Simulation summary

compound & symmetry & theory & remark & result & measured \\
\hline
Heusler MnCo2Si & Fm-3m & GGA-PBEsol & - & stiffness matrix element C12 192.6 GPa; stiffness matrix element C44 160.1 GPa; maximum spin magnetic moment on a single atom 2.936 μB; ν$_{VRH}$ 0.289; polycrystalline longitudinal sound velocity 7.232 km s⁻¹; shear sound speed (polycrystalline) 3.941 km s⁻¹ & ordered moment = 3.57 μB (Heusler, for Mn) \\
LiVO$_{2}$ & P4/mmm, No. 123 & GGA-PBEsol & not the ground state & stiffness matrix element C12 216.4 GPa; stiffness matrix element C13 82.15 GPa; stiffness matrix element C33 606.3 GPa; stiffness matrix element C44 139.3 GPa; maximum spin magnetic moment on a single atom 1.083 μB; ν$_{VRH}$ 0.328 & - \\
beta-cobalt & - & GGA-PBE & - & stiffness matrix element C12 173.7 GPa; stiffness matrix element C44 142.6 GPa; maximum spin magnetic moment on a single atom 1.687 μB; ν$_{VRH}$ 0.296; polycrystalline longitudinal sound velocity 6.232 km s⁻¹; shear sound speed (polycrystalline) 3.353 km s⁻¹ & C12 = 160 GPa (298 K), C44 = 92 GPa (298 K), Poisson's ratio = 0.337 (β (fcc), 298 K); Co (P63/mmc): longitudinal speed of sound = 5.88 km/s (293 K), transverse speed of sound = 3.1 km/s (293 K); Co (cubic close-packed (fcc), nanocrystalline, Fm-3m): ordered moment = 1.8 μB (film, 21.6 nm, for Co, 300 K, SQUID magnetometry) \\
CoAl$_{2}$ & P$\bar{3}$m1, No. 164 & GGA-PBEsol & - & stiffness matrix element C12 97.67 GPa; stiffness matrix element C13 59.20 GPa; stiffness matrix element C33 291.3 GPa; stiffness matrix element C44 53.47 GPa; maximum spin magnetic moment on a single atom 0.469 μB; ν$_{VRH}$ 0.291 & - \\